Calculated properties

crystal; measured; theory; volume [Å³/atom]
delafossite LaCuO₂; volume = 18.10 Å³/atom (diffraction); DFT-HSE06; 18.1